DFT (PBEsol) gives NiPtCoFe (Pmmm) a net magnetic moment μ of 1.4 μB/atom. Experimentally, NiPtCoFe (alloy, Fm-3m) has a saturation moment per atom of 1.452 μB (50 K, isothermal magnetization). DFT (PBEsol) gives CrTiP (P-62m) a density of states within about 0.2 eV of the Fermi energy of 0.516 states/eV per atom. RPBE predicts that InAg (P-6m2) (+1.5% axial strain in the [11-20] direction) has an atomic volume of 23 Å3/atom. DFT (PBE) gives CuCoTi2 (P4mm) a calculated band gap of 0.0 eV. DFT (PBE) predicts that VTi2HfSe8 (P2/m) (remark: doubtful: it includes the strain energy of another functional's geometry) has a formation enthalpy of -0.9 eV/atom. DFT (r2SCAN) gives Sn2GeSi (P-4m2) (-0.5% axial strain in the [110] direction) a calculated band gap of 0.3 eV. DFT (PBE) gives beta-Ni4Mo ((001) in-plane biaxial strain of +0.5%) a density of states within about 0.2 eV of the Fermi energy of 1.057 states/eV per atom, an elastic strain energy of 0.348 meV/atom and a half-trace of the in-plane stress tensor (compression negative) of 1.197 GPa. DFT-LDA gives Fe2OSe (I-4m2) (remark: not the ground state; doubtful) a net magnetic moment μ of 1.4 μB/atom. DFT (PBEsol) gives MgTe (P6_3mc) (+3% strain along [11-20], no Poisson relaxation) a lowest optical phonon frequency at Γ (imaginary shown as negative) of 29.52 1/cm and a mean clamped-ion dielectric constant of 5.588. DFT (PBE) gives BaPbF2I2 (R-3m) an atomic volume of 34 Å3/atom. DFT (r2SCAN) predicts that Ti2La2O7 pyrochlore has a lowest optical phonon frequency at Γ (imaginary shown as negative) of -96.55 1/cm. PET-OMat-S (machine-learned potential) gives AlInGaN3 (P4mm) a bulk modulus B of 166 GPa.